DFT results

DD-r2SCANH predicts that orthorhombic lithium orthosilicate (No. 63) has a calculated band gap of 9.75 eV.
r2SCAN+rVV10 predicts that rhombohedral NiC6Bi2 (No. 166) has a calculated band gap of 0.00 eV.
GGA-PBE gives monoclinic Ni3Ti2Ca2Si3 (No. 6) a volume of 18.3 Å³/atom.
r2SCAN+U+rVV10 predicts that orthorhombic FeMg2Tl4Cl11 (No. 38) has a volume of 26.7 Å³/atom.
r2SCAN+rVV10 predicts that Ag2FeSnSe4 (Pmn21) has a largest atomic moment of 3.31 μB, a magnetisation of 0.00 T and a lead of parallel spins over the best other order of -12 meV per magnetic atom.
r²SCAN gives orthorhombic Al3NiY (No. 62) a density of 4.38 g/cm³, an energy above competing phases of -2 meV/atom, a cohesive energy of 4.54 eV/atom and a states at Fermi level of 0.37 per eV per atom.
r2SCAN+U gives orthorhombic Co2K2O5 (No. 43) a volume of 15.8 Å³/atom.
r²SCAN gives rhombohedral RuCuSr2O6 (No. 148) a density of 6.10 g/cm³ and a cohesive energy of 4.97 eV/atom.
r²SCAN gives SrCu2In3 (P6/mmm) a magnetic moment of 0.00 μB/atom.
When BiAgBa (P63/mmc) is measured, the volume is 32.17 Å³/atom (293 K, diffraction). GGA-PBE gives hexagonal BiAgBa (No. 194) a volume of 34.1 Å³/atom.
r²SCAN predicts that ScTa2C3 (I4/mmm) has a formation energy of -0.79 eV/atom.
r2SCAN+D4 predicts that (C4H8O2)(Br2)2 (C2/m) has a formation energy of -0.24 eV/atom.
r²SCAN gives orthorhombic Ca3SiH2 (No. 63) a calculated band gap of 0.59 eV.
GGA-PBE gives CuAlCl4 (P-42c) a density of 2.41 g/cm³, an energy above competing phases of -20 meV/atom and a cohesive energy of 3.32 eV/atom.
r2SCAN+rVV10 gives orthorhombic Mg3PN (No. 74) a density of 2.74 g/cm³, an energy above competing phases of -31 meV/atom and a cohesive energy of 3.69 eV/atom.
HSE predicts that tetragonal RbBr2Cl (No. 123) has a calculated band gap of 2.91 eV.
GGA-PBEsol gives monoclinic LiKSi2O5 (No. 4) a magnetic moment of 0.00 μB/atom.
PBEsol+DMFT at 600 K with a fixed double counting, paramagnetic predicts that monoclinic ordered Cs0.5Rb0.5FeTe2 (No. 8) (double counting: fixed, kelvin: 600) has a paramagnet's largest lasting local moment along one axis by DMFT of 2.5 μB and a largest instantaneous local moment along one axis by DMFT of 2.75 μB.
r²SCAN predicts that La7Ir3 (P63mc) has an energy to give off solid La of 0.19 eV per La atom.
r2SCAN+U predicts that cubic VCaCs2F6 (No. 225) (remark: the magnetic order is undecided) has a magnetic moment of 0.00 μB/atom.
GGA-PBE gives Sc3Ti (P63/mmc) a density of 3.36 g/cm³, an energy above competing phases of 66 meV/atom, a cohesive energy of 4.34 eV/atom and a states at Fermi level of 1.76 per eV per atom.
r2SCAN+U gives triclinic TiFe3O6 (No. 1) a density of 4.98 g/cm³ and an energy above competing phases of 11 meV/atom.
r²SCAN predicts that monoclinic diiron arsenide (No. 14) has a density of 7.45 g/cm³, an energy above competing phases of 130 meV/atom, a cohesive energy of 4.01 eV/atom and a states at Fermi level of 0.22 per eV per atom.
r²SCAN gives tetragonal CrVH4 (No. 141) (species: H2) an energy to give off H2 of 0.15 eV per molecule and a mass that the first step gives off as H2 of 1.88 %.
HSE gives rhombohedral BeK4N2 (No. 166) a volume of 21.4 Å³/atom.
GGA-PBE predicts that cubic NbNa3Se4 (No. 217) has a calculated band gap of 1.29 eV.
r2SCAN+D4 predicts that N4H9I3 (R3m) has a volume of 15.9 Å³/atom.
r2SCAN+rVV10 predicts that RbF·2H2O (P4mm) has a formation energy of -1.53 eV/atom.
r²SCAN predicts that Co3GeSi2 (P21) has a density of 7.68 g/cm³, an energy above competing phases of 43 meV/atom, a cohesive energy of 4.88 eV/atom and a states at Fermi level of 0.18 per eV per atom.
HSE predicts that monoclinic Pt2BPS2 (No. 4) has a volume of 14.4 Å³/atom.
r²SCAN predicts that rhombohedral Rb2PbSe2O8 (No. 166) has a density of 5.20 g/cm³, an energy above competing phases of -16 meV/atom and a cohesive energy of 3.80 eV/atom.
r2SCAN+rVV10 gives Rb2Te2 (I4/mmm) a volume of 39.6 Å³/atom.